Calculations on Hf6CoSe2 in P-62m (+2.4% uniaxial strain along [1-100]) with MACE-MPA-0 (machine-learned potential) yield a volume of 19.0 Å³/atom.
Calculations on tetragonal Fe2NiB in I-4, no. 82 (+1% [001] uniaxial strain) with DFT-r2SCAN yield an a-axis length of 8.520 Å, a c of 4.276 Å, a D_calc of 7.755 g/cm^3, a ⟨dNN⟩ of 2.129 Å, a shortest center-to-vertex distance in the B coordination polyhedron of 2.115 Å and a longest B–X distance (X = first-shell neighbor) of 2.242 Å.
With DFT-PBEsol, we obtain for C15 TaV2 in Fd-3m, no. 227 a νH of 0.411, a longitudinal wave velocity of the polycrystalline aggregate of 4.985 km/s, an isotropic aggregate VS of 1.939 km/s and a Debye temperature derived from elastic moduli of 267.7 K. Experimentally, TaV2 (Fd-3m) has a Poisson's ratio of 0.375 (300 K, resonant ultrasound spectroscopy) and a Debye temperature of 295 K (polycrystal, from elastic constants, resonant ultrasound spectroscopy).
Calculations on monoclinic N2S3O2 in C2/c, no. 15 with rev-vdW-DF2 yield a computed lowest direct bandgap of 1.473 eV.
With DFT-HSE06, we obtain for trigonal ZrMnTe4 in P-3m1, no. 164 a maximum spin magnetic moment on a single atom of 3.970 Bohr magnetons.
With DFT-PBEsol, we obtain for tetragonal Au4CuBi4 in I-42m, no. 121 an incompressibility of 88 GPa.
Calculations on triclinic Hg3GeO4 in P1, no. 1 (-0.75% isotropic strain within the (100) plane) with rev-vdW-DF2 yield a computed bandgap of 1.65 eV.
Calculations on Al5P2As3 in I-4m2 with DFT-PBEsol yield an isotropic aggregate VS of 3.618 km/s and a Debye temperature derived from elastic moduli of 428.6 K.
With DFT-r2SCAN, we obtain for rhombohedral Ca3SO6 in R-3, no. 148 (using the Ca3SeO6 cell parameters) (remark: doubtful) a mh* (harmonic average over directions) of 2.609 mₑ.
With PET-OMat-S (machine-learned potential), we obtain for orthorhombic W5Ag3 in Cmm2, no. 35 a lowest zone-center optical phonon frequency (negative if imaginary) of -42.94 1/cm.
Calculations on MnFeZrGe2 in I-4m2 (at 3 GPa) with SevenNet-l3i5 (machine-learned potential) yield a volume of 15.0 Å³/atom.
With DFT-PBEsol, we obtain for trigonal LiNiO6I in P312, no. 149 (remark: without LO-TO splitting) an ω_max(Γ) of 683 1/cm.
Calculations on rhombohedral La4Tl3 in R-3, no. 148 with HISS yield a density of states within about 0.4 eV of the Fermi energy of 0.805 states/eV per atom.
With DFT-HSE06, we obtain for cubic CrAu3 in Pm-3m, no. 221 (+2% isotropic strain within the (001) plane) a density of states within about 0.2 eV of the Fermi energy of 0.236 states/eV per atom, a spin polarization near EF of -29.80 % and a maximum spin magnetic moment on a single atom of 4.155 Bohr magnetons.
Calculations on trigonal PdCu2Te6 in P-31m, no. 162 (+1.5% isotropic strain within the (0001) plane) with DFT-HSE06 yield a density of states within about 0.2 eV of the Fermi energy of 0.393 states/eV per atom.
Calculations on CaZrWO6 in P312 with PET-OMat-S (machine-learned potential) yield a volume of 14.0 Å³/atom.
With DFT-r2SCAN, we obtain for orthorhombic Sn2PbCdTe4 in Cmmm, no. 65 an incompressibility of 46 GPa.
With DFT-r2SCAN, we obtain for Ta5W4Mo in P4/mmm (-3% uniaxial strain along [110]) an a-axis length of 3.199 Å, a c of 16.26 Å, a D_calc of 17.35 g/cm^3, a ⟨dNN⟩ of 2.742 Å, a shortest center-to-vertex distance in the W coordination polyhedron of 2.744 Å and a longest W–X distance (X = first-shell neighbor) of 2.831 Å.
Calculations on monoclinic Cs2HfF4Br2 in C2/m, no. 12 (+3% (001) biaxial strain, out-of-plane dimension fixed) with DFT-PBEsol yield a total energy per atom referenced to zero strain of 3.648 meV per atom and a mean in-plane stress σ∥ (positive = tensile) of 0.826 GPa.
Calculations on tetragonal NpSe2 in P4/nmm, no. 129 with WC yield a density of states within about 0.2 eV of the Fermi energy of 2.110 states/eV per atom, a spin polarization near EF of 90.48 % and a maximum spin magnetic moment on a single atom of 3.611 Bohr magnetons.
With PET-OMat-S (machine-learned potential), we obtain for monoclinic MgCd3Zn2Se6 in Cm, no. 8 (-0.5% isotropic strain within the (001) plane) a total energy per atom referenced to zero strain of 0.307 meV per atom and a mean in-plane stress σ∥ (positive = tensile) of -0.355 GPa.
With DD-r²SCANH, we obtain for monoclinic ordered Ga0.25Al0.75P0.5Sb0.5 in Cm, no. 8 (+3% isotropic strain within the (001) plane) a computed bandgap of 0.83 eV.
With WC, we obtain for tetragonal Pb4SnSeTe4 in I4/mmm, no. 139 a computed lowest direct bandgap of 0.365 eV.
With BEEF-vdW, we obtain for trigonal In2P2SnO8 in P-3, no. 147 a ΔHf of -1.84 eV/atom.